Simulation summary

[GGA-PBE] Sr2FeWO6 (space group P21/c): V/N = 12.7 Å3/atom; vs experimental value: volume = 12.57 Å³/atom (diffraction)
[r²SCAN] Cs1 O6 Re1 Sr2 (space group No. 7): V/N = 15.7 Å3/atom